DFT results

| Crystal | Space group | Case | Theory | Result | observed |
|---|---|---|---|---|---|
| La2Se3 | R-3c | - | HSE06 | calculated minimum direct band gap 3.209 eV | La2Se3 (I-43d): band gap = 2.3 eV |
| YAgSe2 | P-421m | - | DD-r2SCANH | calculated minimum direct band gap 2.091 eV | - |
| SrMgC2O6 | R-3 | - | PBEsol+D3(BJ) | calculated minimum direct band gap 5.177 eV | - |
| In3Al2As5 | R3m | at 2 GPa | HSE06 | calculated minimum direct band gap 1.184 eV | - |
| Rb2CdGeSe4 | I-42m | - | B1WC | calculated minimum direct band gap 2.936 eV | - |
| In2S2BrI | Pmm2 | - | HSE06+D3(BJ) | calculated minimum direct band gap 2.444 eV; orientationally averaged effective hole mass (harmonic average) 0.532 m₀; shear modulus (VRH average) 19.29 GPa; VRH Young's modulus 47.09 GPa; Poisson's ratio (Voigt–Reuss–Hill average) 0.220 | - |
| Sb2SO6 | C2/c | - | RS-DDH | calculated minimum direct band gap 5.309 eV | - |
| BaSrCdF6 | Imm2 | - | HSE06 | calculated minimum direct band gap 6.880 eV | - |
| ZrGeO4 | I-4m2 | on the lattice of ZrSnO4 | rSCAN | calculated minimum direct band gap 2.901 eV | - |
| RbLi2YCl6 | R-3 | under 4 GPa pressure | r2SCAN+D3(BJ)-ATM | calculated minimum direct band gap 5.977 eV | - |
| C2INO | P-1 | under 2 GPa pressure | rMGGAC | calculated minimum direct band gap 2.217 eV | - |
| ScGa2N3 | Imm2 | - | AM05 | calculated minimum direct band gap 2.671 eV | - |
| Cu2GaAlOSe3 | P1 | at the lattice parameters of Cu2InAlOSe3 | GW (G₀W₀@HSE06) | calculated minimum direct band gap 1.668 eV | - |
| InGa2Sb3 | Cmc21 | - | HSE06 | calculated minimum direct band gap 0.486 eV | - |
| half-Heusler TiIrAs | - | - | r2SCAN | calculated minimum direct band gap 1.130 eV | - |
| cubic InP | F-43m | strained +2.4% in shear between [110] and [001] | DD-RSH-CAM | calculated minimum direct band gap 1.267 eV | unstrained InP (F-43m): band gap = 1.29 eV (298 K) |
| cubic perovskite CsMgCl3 | - | under 4 GPa pressure | TASK | calculated minimum direct band gap 7.583 eV | CsMgCl3 (P63/mmc) at ambient pressure: band gap = 8.5 eV |
| Ge8SSe3Te4 | R-3m | - | HSE06 | calculated minimum direct band gap 0.456 eV; orientationally averaged effective hole mass (harmonic average) 0.039 m₀ | - |
| rock salt BeO | - | - | MN12-L | calculated minimum direct band gap 10.31 eV | BeO (bromellite, P63mc): band gap = 10.2 eV |
| ZnBiCl | Cmcm | - | HSE06+D3(BJ) | calculated minimum direct band gap 0.705 eV; shear modulus (VRH average) 16.28 GPa; VRH Young's modulus 42.03 GPa; Poisson's ratio (Voigt–Reuss–Hill average) 0.291 | - |
| Au2TiF6 | P-31m | - | r2SCANh | calculated minimum direct band gap 2.107 eV | - |
| LiZrPtTl | F-43m | - | r2SCAN | calculated minimum direct band gap 1.848 eV | - |
| AuGaS2 | P42/m | on the lattice of AuAlS2 | DD-RSH-CAM | calculated minimum direct band gap 4.993 eV | - |
| Rb2SeBr4 | I4/mmm | - | GW (G₀W₀@PBE) | calculated minimum direct band gap 3.892 eV | - |